First-principles data

Mg3Sb2P4 (P-43m), neutral Mg vacancy, 36-atom cell, from the pure elements by r2SCAN -> formation energy 2.0 eV
rutile VO$_2$(100) surface, 4.6 Å film by PBEsol -> net magnetic moment 0.3 μB per atom
ordered Sb$_2$S$_{1.5}$Se$_{1.5}$ (No. 10), freestanding sheet, 1 layer by HSE06@PBE -> calculated band gap 1.0 eV [experiment: Sb2S1.5Se1.5 (alloy, Pnma): band gap = 1.33 eV (nanostructure, optical absorption)]
AgCuIn2S4 (I-4), neutral In vacancy (site 1 of 2), 32-atom cell, from the pure elements by PBE -> formation energy 3.2 eV
Ti$_2$ZrPb$_3$O$_9$ (No. 25), substitutional chlorine impurity at the oxygen site (Cl$_{O}$) (site 3 of 6), 1 in 18 by PBE (remark: doubtful: the moment doesn't fit the electron count, so bands are partly filled on this k-mesh) -> net spin moment of the cell 0.611 μB, largest spin moment on one atom 0.129 μB
FePtGa2 (P4/mmm), (110) surface, 4.2 Å film by LDA (remark: doubtful) -> density of states within about 0.2 eV of the Fermi level 1.554 states/eV per atom
ordered Ni$_2$Ge$_{0.5}$Si$_{0.5}$, (010) slab, about 10 Å thick (on the ordered crystal's own axes), with Ti for the outermost Ge by r2SCAN -> density of states within about 0.2 eV of the Fermi level 0.624 states/eV per atom
wurtzite BeO (No. 186), under +2.4% of biaxial strain in the (0001) plane by HSE06@PBE -> calculated widest gap near the Fermi level 8.781 eV, calculated gap between filled and empty levels 8.781 eV [experiment: unstrained BeO (bromellite, P63mc): band gap = 10.2 eV]
NaCl-type BaS(001) surface, 19.3 Å film by PBE -> mean distance to the nearest neighbour 3.163 Å, distance between the film's outermost nuclei 15.96 Å, shortest distance between two atoms 3.132 Å
AlBAs$_2$, (11$\bar{2}$0) slab, about 9 Å thick ({110} on the underlying cubic axes) by WC -> ionization potential 4.9 eV
Ti$_6$BSi$_2$ (No. 189) by PW91 -> density of states within about 0.4 eV of the Fermi level 0.730 states/eV per atom
monoclinic aluminium chloride (C2/m), 2D slab, 2 ML by optB88-vdW -> calculated smallest direct gap 5.309 eV
Ni$_2$PtCo$_2$(11$\bar{2}$0) surface (No. 160), 3.9 Å film by PBE -> net magnetic moment 1.1 μB per atom
GeSn$_2$S$_3$Se$_3$ (No. 8), freestanding sheet, 1 layer by r²SCAN+rVV10 -> cleavage energy 0.3 J/m²
AlIn$_2$P$_2$As (No. 156) by PBE -> formation energy -0.3 eV per atom
ordered ZnS$_{0.5}$Se$_{0.5}$ (No. 156), neutral zinc vacancy (V$_{Zn}$) (next to 1 S and 3 Se), 36-atom cell, from the pure elements by PBE -> formation energy 3.2 eV
CrSb, (10-10) film, about 10 Å thick, with As for the outermost Sb by PBE -> net magnetic moment 1.5 μB per atom
2H-AlP(10$\bar{1}$0) surface, 16.7 Å film by r2SCAN -> ionization potential 6.0 eV
NbGaSi$_2$ (No. 4) by PBEsol -> volume 15 Å³ per atom
BaTeS$_2$(100) surface (No. 113), 7.2 Å film by HSE06@PBE -> electron affinity 3.7 eV
alpha-Zr (No. 194), neutral monovacancy (V$_{Zr}$), 36-atom cell, from the pure elements by LAK (remark: doubtful: it includes the strain energy of another functional's geometry) -> formation energy 2.2 eV [experiment: Zr (β (bcc), Im-3m): vacancy formation energy = 1.75 eV]
SnRh$_2$Ir(100) surface (No. 139), 5.9 Å film by PBEsol -> mean distance to the nearest neighbour 2.678 Å, distance between the film's outermost nuclei 4.324 Å, shortest distance between two atoms 2.645 Å
GaInPAs (No. 8), substitutional silicon impurity at the phosphorus site (Si$_{P}$) (next to 3 Ga and 1 In), 1 in 8 by RPBE (remark: doubtful) -> net spin moment of the cell 0.014 μB, largest spin moment on one atom 0.002 μB
AsNbO$_4$ (No. 31) by MACE-MPA-0+D3(BJ) (machine-learned potential) -> formation energy -2.0 eV per atom